At the PET-OMAD-S+D3(BJ) (machine-learned potential) level, IBr3 in P-1 (at 2 gigapascals) shows a lowest q = 0 optical phonon frequency ν_opt (minus sign if imaginary) of 46.56 cm^-1.
At the PET-OMat-S (machine-learned potential) level, α-gallium mononitride (biaxially strained by -1% in the (10-10) plane) shows an energy difference ΔE with respect to the unstrained lattice of 2.811 meV per atom and a direction-averaged in-plane stress σ_ip (positive for tension) of -3.856 GPa.
According to r2SCAN, Sc4Zn3Ga in R-3m has an E_f of -0.50 eV per atom.
According to r2SCAN, ordered SrHgP0.5As0.5 in P-6m2 has a theoretical density of 7.123 g/cm3, a mean nearest-neighbour distance of 2.988 Å, a unit-cell parameter a of 4.828 Å, a lattice constant c of 7.878 Å and a ⟨d_NN⟩ (Hg site, 3-fold coordination) of 2.788 Å.
According to WC, BaPdO3 in P63/mmc (remark: doubtful) has a direction-averaged hole mass m_h (harmonic mean) of 2.570 m_0.
At the Stillinger-Weber (force field) level, ordered ZnSe0.8Te0.2 in R3m shows a volume of 24.0 A^3/atom.
According to PBEsol, Zr5Cd in P4/mmm has a lowest q = 0 optical phonon frequency ν_opt (minus sign if imaginary) of 58.07 cm^-1, a 300 K lattice-scattering resistivity in the basal plane of 50.52 μΩ-cm, a phonon contribution to the c-axis resistivity at 300 K of 85.99 μΩ-cm, an electron-phonon coupling strength λ of 0.786 and a mean free path l_e of conduction electrons at 300 K of 2.355 nm.
At the PBE0-1/3 level, ordered Mg0.5Hg0.25Zn0.25Se in R3m shows a theoretical E_g (direct) of 2.656 eV.
At the r2SCAN level, aluminum orthotantalate in I41md (remark: doubtful) shows a direction-averaged lattice contribution to the thermal conductivity at 300 K of 10.56 W/(m·K), a lattice thermal conductivity κ_⊥ (normal to c) at 300 K of 10.53 W/(m·K) and an average lattice thermal conductivity of the isotopically pure crystal at 300 K of 10.57 W/(m·K). Experimentally, AlTaO4 (C2/m) has a thermal conductivity of 3.9 W/(m K) (polycrystal, 94.5% dense, 298 K, laser flash with DSC heat capacity).
According to HSE06, Nb4AuAlC2 in P-6m2 (remark: doubtful: it includes the strain energy of another functional's geometry) has an E_f of -0.60 eV per atom.
At the PBEsol level, CuLuSe2 in P3m1 shows a lowest q = 0 optical phonon frequency ν_opt (minus sign if imaginary) of 45.98 cm^-1.
At the HSE06 level, Ag2SiSn in P4/mmm (remark: doubtful: it includes the strain energy of another functional's geometry) shows an E_f of 0.31 eV per atom.
At the LDA level, Cs2CaI2Cl2 in I4/mmm (remark: doubtful: it includes the strain energy of another functional's geometry) shows an E_mix (ref. Cs2CaI4 and Cs2CaCl4, both I4/mmm) of 82.30 meV per atom.
According to PBEsol, FrBrCl in C2/m (at 1 gigapascals) (remark: without LO-TO splitting) has a highest-frequency Γ mode without LO–TO splitting of 248 cm^-1.
According to HSE06, magnesium carbodiimide in R-3m (+2% (0001) biaxial strain, out-of-plane dimension fixed) has a theoretical E_g (direct) of 5.665 eV.
According to r2SCAN, LaYCu2Se4 in P-3m1 has a volume of 31.3 A^3/atom.